{"formula": "MnPBr", "sg": "Pca21", "case": "spin-paired calculation", "xc": "AM05", "remark": "doubtful", "DOS within ~0.4 eV of EF [states/eV per atom]": 1.247}
{"formula": "TiVO4", "sg": "P21/c", "xc": "WC", "remark": "doubtful", "DOS within ~0.4 eV of EF [states/eV per atom]": 0.412, "spin polarization near the Fermi level [%]": 79.82}
{"formula": "CdMnSe2", "sg": "R-3m", "case": "+1.5% strain along [0001], no Poisson relaxation", "xc": "DFT (PBE)", "DOS within ~0.4 eV of EF [states/eV per atom]": 0.151, "maximum local spin moment [μB]": 4.262, "strain energy [meV per atom]": 1.566, "σ_uniaxial (tensile > 0) [GPa]": 1.532}
{"formula": "Mn2ZnS3", "sg": "C2/m", "case": "atomic ordering with Immm symmetry", "xc": "vdW-DF2", "remark": "not the ground state", "DOS within ~0.4 eV of EF [states/eV per atom]": 0.525, "spin polarization near the Fermi level [%]": -18.64, "maximum local spin moment [μB]": 4.130}
{"formula": "MoSi3C4", "sg": "Cm", "case": "uniaxial [001] strain of -3%", "xc": "GFN1-xTB (tight binding)", "remark": "doubtful: the average over energy may be far from the value at the Fermi level itself, and can even change the other way", "DOS within ~0.4 eV of EF [states/eV per atom]": 0.206}
{"formula": "NbWS4", "sg": "P-3m1", "xc": "rev-vdW-DF2", "remark": "doubtful", "DOS within ~0.4 eV of EF [states/eV per atom]": 0.356}
{"formula": "Hf6TiC7", "sg": "R-3m", "xc": "DFT (r2SCAN)", "DOS within ~0.4 eV of EF [states/eV per atom]": 0.131}
{"formula": "PtSb2", "sg": "Pa-3", "case": "on the lattice of PtBi2", "xc": "DFT (PBEsol)", "DOS within ~0.4 eV of EF [states/eV per atom]": 0.275}
{"formula": "Ta3Co8Al", "sg": "R3m", "xc": "PW91", "DOS within ~0.4 eV of EF [states/eV per atom]": 1.355}
{"formula": "TaSiCSn", "sg": "P3m1", "xc": "DFT (r2SCAN)", "DOS within ~0.4 eV of EF [states/eV per atom]": 0.613}
{"formula": "Y2CoGa8", "sg": "P4/mmm", "case": "(110)-plane biaxial strain: +0.8%", "xc": "DFT (PBE)", "DOS within ~0.4 eV of EF [states/eV per atom]": 0.333}
{"formula": "CrN", "sg": "I4/mmm", "case": "(001)-plane biaxial strain: -1.5%", "xc": "DFT (r2SCAN)", "DOS within ~0.4 eV of EF [states/eV per atom]": 0.215, "maximum local spin moment [μB]": 2.542, "measured": "unstrained CrN (phase not stated): ordered moment 2.4 μB (for Cr, 77 K)"}
{"formula": "In5GaSb6", "sg": "C2/m", "xc": "DFT (r2SCAN)", "remark": "doubtful", "DOS within ~0.4 eV of EF [states/eV per atom]": 0.515}
{"formula": "Zr4Nb2CN5", "sg": "Pm", "case": "-1% biaxial strain in the (100) plane", "xc": "DFT (PBE)", "DOS within ~0.4 eV of EF [states/eV per atom]": 0.331}
{"formula": "Co3Ni2Si10", "sg": "C2/m", "case": "(001)-plane biaxial strain: -4.5%", "xc": "DFT (LDA)", "DOS within ~0.4 eV of EF [states/eV per atom]": 0.198}
{"formula": "ordered Mn2In0.5Al0.5B2", "sg": "Cmmm", "case": "antiferromagnetic order between adjacent (001) planes", "xc": "AM05", "DOS within ~0.4 eV of EF [states/eV per atom]": 0.639, "maximum local spin moment [μB]": 0.576}
{"formula": "AgAu6Sn5", "sg": "P3m1", "xc": "DFT (PBEsol)", "DOS within ~0.4 eV of EF [states/eV per atom]": 0.395}
{"formula": "α-Nb2C", "sg": "Pnma", "xc": "vdW-DF-cx", "DOS within ~0.4 eV of EF [states/eV per atom]": 0.457}
{"formula": "Ca3Ru2O7", "sg": "I4/mmm", "xc": "DFT (PBEsol)", "DOS within ~0.4 eV of EF [states/eV per atom]": 0.439, "spin polarization near the Fermi level [%]": -17.10}
{"formula": "Sn2Ge3Si7", "sg": "Cm", "case": "+3% uniaxial strain along [001], other dimensions held", "xc": "DFT (PBEsol)", "DOS within ~0.4 eV of EF [states/eV per atom]": 0.201, "strain energy [meV per atom]": 8.694, "σ_uniaxial (tensile > 0) [GPa]": 4.124}
{"formula": "ordered Ga2.5Al0.5N2P", "sg": "P3m1", "case": "(0001)-plane biaxial strain: -1.5%", "xc": "PBE+D4", "DOS within ~0.4 eV of EF [states/eV per atom]": 0.076}
{"formula": "PtNiSi2", "sg": "Pmc21", "case": "(010)-plane biaxial strain: +2.4%", "xc": "DFT (PBE)", "remark": "doubtful: the average over energy may be far from the value at the Fermi level itself, and can even change the other way", "DOS within ~0.4 eV of EF [states/eV per atom]": 0.280}
{"formula": "WCr3O8", "sg": "Pm", "xc": "DFT (PBE)", "DOS within ~0.4 eV of EF [states/eV per atom]": 0.327, "spin polarization near the Fermi level [%]": 76.68, "maximum local spin moment [μB]": 2.131}
{"formula": "HfTaNbN3", "sg": "P21/m", "case": "-0.8% uniaxial strain along [100]", "xc": "WC", "DOS within ~0.4 eV of EF [states/eV per atom]": 0.298}
{"formula": "MnTe2", "sg": "Pa-3", "xc": "DFT (LDA)", "DOS within ~0.4 eV of EF [states/eV per atom]": 1.089, "spin polarization near the Fermi level [%]": -42.73, "maximum local spin moment [μB]": 2.651, "measured": "ordered moment 4.28 μB (for Mn, at 4 K)"}
{"formula": "Nb5P6", "sg": "P63/mcm", "xc": "optB88-vdW", "DOS within ~0.4 eV of EF [states/eV per atom]": 0.511}
{"formula": "ordered Bi2NbTe2.5Se0.5", "sg": "P3m1", "case": "with the lattice vectors of Bi4Sb2Te5Se", "xc": "DFT (PBE)", "DOS within ~0.4 eV of EF [states/eV per atom]": 0.903}
{"formula": "IrCo", "sg": "R-3m", "case": "(0001)-plane biaxial strain: -2.4%", "xc": "SCAN", "DOS within ~0.4 eV of EF [states/eV per atom]": 1.019, "maximum local spin moment [μB]": 1.802}
{"formula": "VZr7N8", "sg": "P-3m1", "case": "on the lattice of VMo7N8", "xc": "optB88-vdW", "DOS within ~0.4 eV of EF [states/eV per atom]": 0.416, "spin polarization near the Fermi level [%]": 1.52, "maximum local spin moment [μB]": 0.789}
{"formula": "TaVN2", "sg": "P3m1", "case": "-3% uniaxial strain along [0001]", "xc": "DFT (r2SCAN)", "DOS within ~0.4 eV of EF [states/eV per atom]": 0.527, "σ_uniaxial (tensile > 0) [GPa]": -18.91}
{"formula": "T′-La2PdO4", "xc": "DFT (r2SCAN)", "remark": "doubtful", "DOS within ~0.4 eV of EF [states/eV per atom]": 0.186}
{"formula": "Ti3C2Si", "sg": "P63/mmc", "xc": "WC", "DOS within ~0.4 eV of EF [states/eV per atom]": 0.313}